{"formula": "InScO3", "sg": "P63/mmc", "xc": "HSE", "theoretical band gap [eV]": 3.95}
{"formula": "Fe₃Mn", "sg": "C2/m", "case": "(001) in-plane biaxial strain of +2%", "xc": "GGA-PBE", "remark": "doubtful", "lattice constant a [angstrom]": 8.460, "lattice constant b [angstrom]": 2.525, "length of lattice vector c [angstrom]": 4.325, "density ρ [g cm⁻³]": 8.134, "mean nearest-neighbor separation [angstrom]": 2.499, "minimum first-shell distance around Fe [angstrom]": 2.494}
{"formula": "cubic germanium monotelluride", "xc": "PET-MAD-S 1.6 (machine-learned potential)", "B0 [GPa]": 49, "experiment": "GeTe (R3m): bulk modulus 36.7 GPa (resonant ultrasound spectroscopy at room temperature)"}
{"formula": "tantalum phosphide (TaP)", "sg": "I4₁md", "xc": "GGA-PBEsol", "single-crystal elastic constant C44 [GPa]": 113.7, "ν (Hill average)": 0.268, "speed of sound (longitudinal, polycrystalline) [km/s]": 5.790, "polycrystalline shear wave velocity [km/s]": 3.262, "Debye temperature derived from elastic moduli [K]": 433.7}
{"formula": "GeO₁₂Si₄Sn", "sg": "C2", "case": "P = 8 GPa", "xc": "rigid-ion Morse (force field)", "volume per atom [Å^3/atom]": 11.6}
{"formula": "Al₂AsP", "sg": "R3m", "case": "(0001) in-plane biaxial strain of -2.4%", "xc": "GGA-PBE", "remark": "without LO-TO splitting", "highest phonon wavenumber at q = 0 (without LO–TO splitting) [cm^-1]": 425}
{"formula": "infinite-layer CaCoO₂", "sg": "P4/mmm", "xc": "GGA-PBE", "N(EF) [states/eV per atom]": 0.722, "average Fermi velocity [10⁵ m/s]": 2.961, "spin polarisation in the vicinity of the Fermi level [%]": -76.41, "largest local spin magnetic moment μ_spin [Bohr magnetons]": 1.755}
{"formula": "AlGa₄InSb₆", "sg": "P3m1", "xc": "MACE-MPA-0 (machine-learned potential)", "lowest zone-centre optic mode frequency (negative when imaginary) [cm^-1]": 27.23}
{"formula": "Al₃As₈B₅", "sg": "Cm", "case": "(010) in-plane biaxial strain of -2%", "xc": "r²SCAN", "density of states within about 0.4 eV of the Fermi energy [states/eV per atom]": 0.045, "E_strain [meV atom⁻¹]": 10.49, "average in-plane stress (tensile positive) [GPa]": -4.952}
{"formula": "Cd₂SeTe", "sg": "R3̄m", "xc": "SCAN", "theoretical band gap [eV]": 0.00}
{"formula": "CdClSbSn", "sg": "Amm2", "xc": "AM05", "volume per atom [Å^3/atom]": 25.6}
{"formula": "SnMoTe4", "sg": "P-3m1", "xc": "rev-vdW-DF2", "density ρ [g cm⁻³]": 7.100, "mean nearest-neighbor separation [angstrom]": 2.873, "lattice constant a [angstrom]": 3.802, "length of lattice vector c [angstrom]": 13.54, "average distance from the Te site to its 3 nearest neighbors [angstrom]": 2.873}
{"formula": "AsBaCdF", "sg": "P4/nmm", "xc": "GGA-PBEsol", "electron effective mass m* [m_0]": 0.24}
{"formula": "CoFeNiPt", "sg": "Pmmm", "xc": "r²SCAN", "remark": "doubtful", "average Fermi velocity [10⁵ m/s]": 4.638}
{"formula": "Ca₂P", "sg": "R3̄m", "case": "(0001) in-plane biaxial strain of -1.5%", "xc": "r2SCAN+D3(BJ)", "density of states within about 0.2 eV of the Fermi energy [states/eV per atom]": 0.471, "average Fermi velocity [10⁵ m/s]": 3.697, "E_strain [meV atom⁻¹]": 3.933, "average in-plane stress (tensile positive) [GPa]": -1.214}
{"formula": "MoW₆", "sg": "R3̄", "case": "(0001) in-plane biaxial strain of +3%", "xc": "r²SCAN", "remark": "doubtful", "density of states within about 0.2 eV of the Fermi energy [states/eV per atom]": 0.393}
{"formula": "NbPtSe₄", "sg": "P2/m", "case": "P = 1 GPa", "xc": "r2SCAN+rVV10", "volume per atom [Å^3/atom]": 22.1}
{"formula": "Se₇TeW₄", "sg": "Pm", "xc": "HSE06@PBE", "theoretical band gap [eV]": 1.35}
{"formula": "AlGaInSb₃", "sg": "P3m1", "case": "(0001) in-plane biaxial strain of -1.2%", "xc": "PET-OMat-S+D3(BJ) (machine-learned potential)", "E_strain [meV atom⁻¹]": 2.755, "average in-plane stress (tensile positive) [GPa]": -1.222}
{"formula": "NbO₃Sr", "sg": "Cmcm", "case": "P = 5 GPa", "xc": "revPBE", "remark": "doubtful: it includes the strain energy of another functional's geometry", "enthalpy with the Pm3̄m phase taken as zero [meV atom⁻¹]": 129.0}
{"formula": "C₃GeSi₄", "sg": "P3m1", "case": "P = 3 GPa", "xc": "GGA-PBE", "density of states within about 0.2 eV of the Fermi energy [states/eV per atom]": 0.232}
{"formula": "AuBr₃Na", "sg": "C2/m", "xc": "GGA-PBE", "remark": "doubtful", "theoretical band gap [eV]": 0.36}
{"formula": "MoGeSi", "sg": "Cmmm", "xc": "GGA-PBE", "lattice constant a [angstrom]": 4.640, "lattice constant b [angstrom]": 8.075, "length of lattice vector c [angstrom]": 4.636, "density ρ [g cm⁻³]": 7.520, "mean nearest-neighbor separation [angstrom]": 2.641, "minimum first-shell distance around Si [angstrom]": 2.592}
{"formula": "HfPtSSe₃", "case": "two-dimensional crystal", "xc": "LDA", "remark": "doubtful", "CBM depth below vacuum [eV]": 5.13}
{"formula": "InN₄ScY₂", "sg": "Cm", "xc": "PET-OMAD-S+D3(BJ) (machine-learned potential)", "ΔEf [eV atom⁻¹]": -1.51}
{"formula": "Co₂RuSi₈Ti", "sg": "P4/mmm", "case": "using the RuCo₂NiSi₈ cell parameters", "xc": "GGA-PBEsol", "mean nearest-neighbor separation [angstrom]": 2.285, "average distance from the Ti site to its 8 nearest neighbors [angstrom]": 2.448}
{"formula": "Cu₃O₄Zr", "sg": "P2/m", "case": "P = 1.5 GPa", "xc": "HSE", "largest local spin magnetic moment μ_spin [Bohr magnetons]": 0.731}
{"formula": "MnO2", "sg": "I4/m", "case": "spins ferromagnetic", "xc": "r²SCAN", "total magnetic moment per atom [μ_B/atom]": 1.00}
{"formula": "CdZnSn2O6", "sg": "R3", "case": "+2.25% uniaxial strain along [0001]", "xc": "MACE-MPA-0 (machine-learned potential)", "volume per atom [Å^3/atom]": 12.8}
{"formula": "CoGe₂K₃O₇", "sg": "C2/c", "xc": "PBE+U", "total magnetic moment per atom [μ_B/atom]": 0.31}
{"formula": "SiO2", "sg": "I41/amd", "xc": "WC", "volume per atom [Å^3/atom]": 8.7, "experiment": "SiO2 (P3221): volume 12.55 Å³/atom (diffraction)"}
{"formula": "AgMo", "sg": "Pm3̄m", "xc": "GGA-PBEsol", "volume per atom [Å^3/atom]": 16.0}